When SnF4 (space group Fdd2) is calculated with r²SCAN+rVV10, the magnetic moment is 0.0 μB/atom.
We ran DFT (r2SCAN) on KIr2Sb2 (space group I4/mmm, No. 139) and found that its magnetic moment is 0.0 μB/atom.
When Re2Os2Pt (space group P6_3/mmc, No. 194) is calculated with DFT (r2SCAN), the magnetic moment is 0.0 μB/atom.
When Mg3AlBN4 (space group P2/m, No. 10) is calculated with DFT (r2SCAN), the magnetic moment is 0.0 μB/atom.
We ran DFT (r2SCAN) on Cs2Ra2Pt3 (space group I2_13, No. 199) and found that its magnetic moment is 0.0 μB/atom.
We ran DFT (r2SCAN) on Sc2Ti3Ni9In5 (space group C2, No. 5) and found that its magnetic moment is 0.0 μB/atom.
We ran DFT (r2SCAN) on YCdSn (space group P6_3/mmc, No. 194) and found that its magnetic moment is 0.0 μB/atom.
When GdYO3 (space group P3m1, No. 156) is calculated with DFT (r2SCAN), the magnetic moment is 0.0 μB/atom.
We ran DFT (r2SCAN) on K5Cu7P4 (space group P-3m1, No. 164) and found that its magnetic moment is 0.0 μB/atom.
We ran DFT (PBE) on NaInTe2 (space group R-3m, No. 166) and found that its magnetic moment is 0.0 μB/atom.
When LaCd2 (space group P6/mmm) is calculated with DFT (r2SCAN), the magnetic moment is 0.1 μB/atom.
We ran DFT (PBE) on fluorite-type PtSn2 (space group Fm-3m, No. 225) and found that its magnetic moment is 0.0 μB/atom.
We ran DFT (r2SCAN) on NaAgTiF6 (space group P-31c, No. 163) and found that its magnetic moment is 0.0 μB/atom.
When SiPNCl6 (space group C2/m, No. 12) is calculated with r²SCAN+D4, the magnetic moment is 0.0 μB/atom.
When Ba4NAt4Cl (space group I222, No. 23) is calculated with r²SCAN+rVV10, the magnetic moment is 0.0 μB/atom.
When CrNb2O6 (space group Cmmm) is calculated with r²SCAN+U, the magnetic moment is 0.0 μB/atom.
We ran r²SCAN+U on Co2Al3F15 (space group P2/m, No. 10) and found that its magnetic moment is 0.0 μB/atom.
We ran r²SCAN+rVV10 on AgScSe2 (space group Pnma, No. 62) and found that its magnetic moment is 0.0 μB/atom.
We ran DFT (r2SCAN) on SiN (silicon mononitride) (space group Cmc2_1, No. 36) and found that its magnetic moment is 0.0 μB/atom.
When cubic sodium thiophosphate is calculated with DFT (r2SCAN), the magnetic moment is 0.0 μB/atom.
We ran HSEsol on RbTlSe2 (space group I-4m2, No. 119) and found that its magnetic moment is 0.0 μB/atom.
We ran r²SCAN+rVV10 on AgTaCl7 (space group Imma, No. 74) (remark: the magnetic order is undecided) and found that its magnetic moment is 0.0 μB/atom.
We ran r²SCAN+U on SrFeO3 (strontium ferrate(IV)) (space group C2/m, No. 12) and found that its magnetic moment is 0.0 μB/atom. Measurements on SrFeO3 (Pm-3m) find a saturation moment per atom of 0.7 μB (in a saturating field, 4 K, pulsed-field magnetization along [111]).
We ran DFT (r2SCAN) on Cu2NiSnS5 (space group R3m, No. 160) and found that its magnetic moment is 0.0 μB/atom.
We ran DFT (r2SCAN) on MgIr5B4 (space group Cmmm, No. 65) and found that its magnetic moment is 0.0 μB/atom.
When Be(HF2)F (space group P2_12_12_1, No. 19) is calculated with DFT (PBE), the magnetic moment is 0.0 μB/atom.
When Zr6FeAl2 (space group P-62m, No. 189) is calculated with DFT (PBE), the magnetic moment is 0.0 μB/atom.
When NiMn2OsO6 (space group P1, No. 1) is calculated with r²SCAN+U, the magnetic moment is 0.4 μB/atom.
When SrCaInN (space group Cmcm, No. 63) is calculated with DFT (r2SCAN), the magnetic moment is 0.0 μB/atom.
We ran r²SCAN+rVV10 on Cs5Au3O2 (space group Pbam, No. 55) and found that its magnetic moment is 0.0 μB/atom.
We ran r²SCAN+rVV10 on KPt2Se3 (space group R-3m) and found that its magnetic moment is 0.0 μB/atom.
When AgF3 (space group Fd-3m) is calculated with DFT (r2SCAN), the magnetic moment is 0.0 μB/atom.